DFT results

NaCrHfTe4 (space group Cm), spins alternating (001) planes by DFT-PBEsol → atomic volume 30 Å^3/atom
orthorhombic CuCoVNb$_{5}$ (space group Pmm2) by DFT-PBEsol → atomic volume 15 Å^3/atom
triclinic C$_{6}$H$_{12}$Cl$_{2}$HgN$_{4}$O$_{3}$ (space group P$\bar{1}$) by r2SCAN+D3(BJ) (remark: doubtful: the cell isn't fully relaxed) → atomic volume 10 Å^3/atom [observed: volume = 10.76 Å³/atom (294 K, diffraction)]
tetragonal dichromium boride (space group I4/mcm) by vdW-DF3-opt2 → atomic volume 9 Å^3/atom [observed: volume = 9.67 Å³/atom (diffraction)]
tetragonal SnPbTe$_{2}$ (space group P4/mmm), biaxially strained by -2.25% in the (001) plane by MS-PBEl → atomic volume 32 Å^3/atom
tetragonal NbTiO$_{4}$ (space group I$\bar{4}$m2) by DFT-r2SCAN → atomic volume 12 Å^3/atom
Xe (space group Fm-3m), at 4 GPa by HSE06+D3 → atomic volume 43 Å^3/atom
monoclinic In$_{5}$AgAuPd$_{5}$ (space group Cm), biaxially strained by +0.5% in the (100) plane by DFT-PBEsol → atomic volume 20 Å^3/atom
Na2SeS (space group P63mc), +1.6% biaxial strain in the (10-10) plane by DFT-HSE06 → atomic volume 24 Å^3/atom
orthorhombic Zn$_{2}$Ca$_{2}$Sr$_{3}$Ba$_{5}$ (space group Imm2) by DFT-r2SCAN → atomic volume 48 Å^3/atom
VHg (space group Pm-3m) by DFT-PBEsol (remark: not the ground state) → atomic volume 17 Å^3/atom
hcp Hf (space group P63/mmc) by DFT-r2SCAN (remark: doubtful) → atomic volume 22 Å^3/atom [observed: volume = 22.35 Å³/atom (diffraction)]
Cs2SnI6 (space group Fm-3m) by PET-MAD-S 1.6 (machine-learned potential) → atomic volume 45 Å^3/atom [observed: volume = 43.67 Å³/atom (293 K, diffraction)]
Zr6PdBi2 (space group P-62m) by r2SCAN-L → atomic volume 23 Å^3/atom
hexagonal Ag$_{2}$Ca (space group P6/mmm) by DFT-HSE06 → atomic volume 25 Å^3/atom [observed: Ag2Ca (Imma): volume = 23.05 Å³/atom (diffraction)]
Ta5W2 (space group C2/m) by EAM (force field) → atomic volume 17 Å^3/atom
MnS (space group Cmc21) by PET-OMat-S (machine-learned potential) (remark: doubtful) → atomic volume 23 Å^3/atom [observed: MnS (F-43m): volume = 21.95 Å³/atom (diffraction)]
chalcopyrite AgGaSe2 (space group I-42d) by PET-MAD-S 1.6 (machine-learned potential) → atomic volume 25 Å^3/atom [observed: volume = 24.26 Å³/atom (diffraction)]
tetragonal LiTa$_{8}$ (space group I4/mmm) by DFT-r2SCAN → atomic volume 18 Å^3/atom
C12H8AgN5O3 (space group #5) by HSE06+D3(BJ) → atomic volume 11 Å^3/atom [observed: volume = 11.46 Å³/atom (293 K, diffraction)]
cubic GaRhLi$_{2}$ (space group F$\bar{4}$3m) by DFT (LDA) → atomic volume 13 Å^3/atom [observed: volume = 13.72 Å³/atom (diffraction)]
tetragonal ZnSnO$_{2}$ (space group P4mm) by DFT (LDA) → atomic volume 16 Å^3/atom
HgPbZnCdS4 (space group Cm) by DFT-r2SCAN → atomic volume 25 Å^3/atom
tetragonal NiCo$_{5}$Ir$_{4}$ (space group P4/mmm) by SevenNet-0 (machine-learned potential) → atomic volume 12 Å^3/atom